Calculations on TaRhPtZn (space group I-4m2) with PBEsol+DMFT yield a theoretical VBM–CBM gap of 0.00 eV. With r2SCAN, we obtain for monoclinic Ti2MgN (space group C2/m) (on the lattice of MgZr2N) a theoretical VBM–CBM gap of 0.00 eV. Calculations on monoclinic ordered K0.5Rb2.5CuBr2 (space group C2/m) with DD-PBE0+SOC yield a theoretical VBM–CBM gap of 3.59 eV. Calculations on orthorhombic Zn2NiO4 (space group Imma) (-2.25% biaxial strain in the (010) plane) with r2SCAN yield a theoretical VBM–CBM gap of 0.00 eV. With v2-sregTM, we obtain for In4NAs3 (space group P3m1) (+2% uniaxial strain along [0001]) a theoretical VBM–CBM gap of 0.00 eV. With TASK, we obtain for tetragonal ordered MnIr2Ga0.5Al0.5 (space group P4/mmm) a theoretical VBM–CBM gap of 0.00 eV. Calculations on monoclinic MoZrHfN2 (space group Cm) with AM05 yield a theoretical VBM–CBM gap of 0.00 eV. Calculations on orthorhombic HfNa2Cs2Se4 (space group C222) (on the lattice of Cs2Na2HfTe4) with HSE06 yield a theoretical VBM–CBM gap of 3.16 eV. Calculations on triclinic AlGaCdSe2TeS (space group P1) with PBEsol yield a theoretical VBM–CBM gap of 1.42 eV. With sX-LDA, we obtain for tetragonal ordered Mg0.8Cd0.2S0.8Te0.2 (space group I4/m) a theoretical VBM–CBM gap of 1.55 eV. Calculations on CuZnO2 (space group P3m1) with vdW-DF-cx yield a theoretical VBM–CBM gap of 0.00 eV. Experiment gives ZrS (NaCl type, Fm-3m) a band gap of 0 eV (a metal, no gap). Calculations on cubic zirconium monosulfide (space group F-43m) with LDA yield a theoretical VBM–CBM gap of 0.00 eV. As measured, unstrained Zn2PN3 (Cmc21) has a band gap of 4.2 eV (powder, N K-edge X-ray emission and absorption spectroscopy). With HSE06, we obtain for Zn2PN3 (space group Cmc21) (-1.2% uniaxial strain along [100]) a theoretical VBM–CBM gap of 4.18 eV. Calculations on rhombohedral VMn3Ag3S8 (space group R-3m) (on the lattice of Ag3Mn3VSe8) with HSE06 yield a theoretical VBM–CBM gap of 0.00 eV. Calculations on triclinic C20H20S2 (space group P-1) (at 0.5 GPa) with SCC-DFTB+LJ (tight binding) yield a theoretical VBM–CBM gap of 2.78 eV. With SCAN, we obtain for trigonal Sn5C3Ge2 (space group P3m1) a theoretical VBM–CBM gap of 0.00 eV. Experiment gives Al4SiC4 (P63mc) a band gap of 2.5 eV (hexagonal wurtzite-type Al4SiC4, phase modulated spectroscopic ellipsometry). With PBEsol, we obtain for α-Al4SiC4 a theoretical VBM–CBM gap of 1.02 eV. With HSEsol, we obtain for orthorhombic Co5Hf (space group Cmmm) a theoretical VBM–CBM gap of 0.00 eV. As measured, unstrained HfSe3 (ZrSe3 type, P21/m) has an optical gap of 1.02 eV (diffuse reflectance spectroscopy). Calculations on orthorhombic hafnium triselenide (space group Cmcm) (+1% biaxial strain in the (010) plane, other dimensions held) with HSE03 yield a theoretical VBM–CBM gap of 0.82 eV. In experiments on unstrained HfO2 (monoclinic, P21/c), the band gap is 5.7 eV. Calculations on HfO2 (space group Pca21) (-0.75% uniaxial strain along [001]) with B1WC yield a theoretical VBM–CBM gap of 5.82 eV. Calculations on In2Si (space group Fm-3m) with LDA yield a theoretical VBM–CBM gap of 0.00 eV. With r2SCAN, we obtain for hexagonal Co2ScC (space group P6222) a theoretical VBM–CBM gap of 0.00 eV. Calculations on monoclinic arsenic pentachloride (space group C2/m) (at 1.5 GPa) with HSE06+D3 yield a theoretical VBM–CBM gap of 2.37 eV. Calculations on tetragonal ordered MgS0.8Te0.2 (space group I-4) with PBEsol yield a theoretical VBM–CBM gap of 2.79 eV. In experiments on unstrained SnPt2U (ZrPt2Al type, P63/mmc), the band gap is 0 eV (a metal, no gap). Calculations on hexagonal SnPt2U (space group P63/mmc) (+1.6% biaxial strain in the (0001) plane) with HSE06 yield a theoretical VBM–CBM gap of 0.00 eV. With DD-RSH-CAM, we obtain for monoclinic YYbO4 (space group Cm) (remark: 4f levels left out) a theoretical VBM–CBM gap of 7.45 eV. Calculations on Cd2SSe (space group I41/amd) with mBEEF yield a theoretical VBM–CBM gap of 0.31 eV. Calculations on tetragonal Nb2CoLaO7Br (space group P4/mmm) (-0.75% biaxial strain in the (001) plane) with AM05 yield a theoretical VBM–CBM gap of 0.00 eV. With r2SCAN, we obtain for rhombohedral MnPtIr3 (space group R3m) (at 2.5 GPa) a theoretical VBM–CBM gap of 0.00 eV. As measured, MgSiO3 (enstatite, Pbca) has a band gap of 8.8 eV (300 K, normal-incidence specular reflectance). Calculations on HP-clinoenstatite magnesium metasilicate with HSE06 yield a theoretical VBM–CBM gap of 6.64 eV. As measured, unstrained Sr3V2O8 (R-3m) has an optical gap of 3.75 eV (powder, diffuse reflectance edge). With B1WC, we obtain for palmierite-type strontium orthovanadate (+3% biaxial strain in the (0001) plane, other dimensions held) a theoretical VBM–CBM gap of 5.14 eV. Calculations on brownmillerite dicalcium aluminate with PBEsol0 yield a theoretical VBM–CBM gap of 5.94 eV.